Sr2ScO4 (strontium scandium oxide) (I4/mmm) by HSE12s → min. optical phonon freq. at Γ (imag. as negative) 72.27 1/cm
sulfur mononitride (NS) (P21/c), under 6 GPa pressure by rVV10 → atomic volume 14 A^3/atom
MgTe (F-43m), +1% uniaxial strain along [110] by DFT-PBEsol → calculated direct gap Eg,dir 2.311 eV; vs experiment: unstrained MgTe (F-43m): band gap = 3.5 eV (quoted in the Experimental column of Table 1)
Ta2Si3C5 (P3m1) by DFT-r2SCAN → mean density of states in a window of roughly ±0.2 eV centred on EF 0.281 states/eV per atom